With r²SCAN, we obtain for VZrGe [P4/nmm, tetragonal] an enthalpy of formation of -0.8 eV/atom.
With LDA, we obtain for Mo2ZrC2 [Immm, orthorhombic] (remark: doubtful: it includes the strain energy of another functional's geometry) an enthalpy of formation of -0.4 eV/atom.
Calculations on Na3ClBr2 [P-3m1, trigonal] with LDA yield an enthalpy of formation of -2.0 eV/atom.
In the lab, Pt2Al3 (P-3m1) shows a formation enthalpy of -475 kJ/mol (quoted from the de Boer and Pretorius compilations). Calculations on Pt2Al3 [P-3m1] with LDA yield an enthalpy of formation of -1.0 eV/atom.